Simulation summary

## K6B2SbAsP2 in P1
DFT (r2SCAN) results
E_form: -0.48 eV per atom

## Zr₆CB₅ in P4/mmm, No. 123
r2SCAN+rVV10 results
E_form: -0.55 eV per atom

## InF3 in R-3c
DFT (PBEsol) results
E_form: -2.53 eV per atom
experimental value: formation enthalpy -1189 kJ/mol, or -3.081 eV/atom

## Sn₂O in P3̄m1, No. 164
DFT-LDA results
E_form: -0.66 eV per atom

## double perovskite Ba2ScTaO6 in Fm-3m
hybrid DFT (HSE06) results
remark: doubtful: it includes the strain energy of another functional's geometry
E_form: -3.36 eV per atom

## HfTiNbAu in P4mm, No. 99
rSCAN results
remark: doubtful: it includes the strain energy of another functional's geometry
E_form: -0.28 eV per atom

## LiLaYC3O9F in P3m1
SevenNet-l3i5 (machine-learned potential) results
E_form: -2.36 eV per atom

## ZrPtGe₂ in P4/nmm, No. 129
r2SCAN+rVV10 results
E_form: -0.68 eV per atom

## Cu₃In₄ in Cmmm, No. 65
hybrid DFT (HSE06) results
remark: doubtful: it includes the strain energy of another functional's geometry
E_form: 0.02 eV per atom

## K₂TiRuO₆ in Fm3̄m, No. 225
hybrid DFT (HSE06) results
E_form: -1.68 eV per atom

## NaAgO2 in C2/c
r2SCAN+D3(BJ) results
E_form: -0.74 eV per atom

## Cs₂MgCdAs₂ in P4̄m2, No. 115
DFT (PBEsol) results
E_form: -0.57 eV per atom

## KZnAs in P6₃/mmc, No. 194
DFT (PBEsol) results
E_form: -0.44 eV per atom

## Na₂Pd₃Se₄ in Fmmm, No. 69
r2SCAN+D3(BJ) results
E_form: -0.65 eV per atom

## MnFeNi₄Cu₂N₂ in I4/mmm, No. 139
DFT-LDA results
remark: not the ground state; doubtful: it includes the strain energy of another functional's geometry
E_form: -0.20 eV per atom

## BaPb₃Se₄ in Cmmm, No. 65
DFT-LDA results
E_form: -0.91 eV per atom

## HfTi₂InC in P4/mmm, No. 123
PET-OMat-S (machine-learned potential) results
E_form: -0.54 eV per atom

## Ba₄AsTe₂I in I4/mmm, No. 139
DFT (PBEsol) results
E_form: -1.65 eV per atom

## TiCr₃ in Immm, No. 71
r2SCAN+rVV10 results
E_form: 0.22 eV per atom

## Ti₃Mo₂Zr₃C₈ in P3m1, No. 156
DFT (r2SCAN) results
E_form: -0.19 eV per atom

## Ge₂BiSbS₅ in Cm, No. 8
DFT (r2SCAN) results
E_form: -0.25 eV per atom

## In3Al2NAs4 in R3m
DFT (r2SCAN) results
E_form: -0.37 eV per atom

## TaSnSe₂ in P6̄m2, No. 187
DFT (r2SCAN) results
E_form: -0.68 eV per atom

## Ba2CaSr3F6 in C2/m
r2SCAN+SOC results
E_form: -3.06 eV per atom

## ScZn₂Al₃ in P6/mmm, No. 191
PET-OMat-S (machine-learned potential) results
E_form: -0.13 eV per atom

## Ga2SbS4 in I4/m
MACE-MPA-0 (machine-learned potential) results
E_form: -0.45 eV per atom

## Ag₂CdThTe₄ in P2/m, No. 10
DFT (r2SCAN) results
E_form: -0.61 eV per atom

## Zr₂TiPdSi₄ in Pm, No. 6
rMS-RPBEl results
remark: doubtful: it includes the strain energy of another functional's geometry
E_form: -0.64 eV per atom

## PrAgO in P4/nmm, No. 129
DFT (r2SCAN) results
E_form: -2.16 eV per atom

## anti-rutile dititanium nitride
RPA@r2SCAN results
E_form: -1.31 eV per atom
experimental value: formation enthalpy -397.4 kJ/mol (handbook value quoted as experimental)

## gallium antimonate (GaSbO₄) in P2/c, No. 13
DFT (PBEsol) results
E_form: -1.65 eV per atom

## TiHfTaSe6 in P3m1
DFT (r2SCAN) results
remark: doubtful: it includes the strain energy of another functional's geometry
E_form: -1.23 eV per atom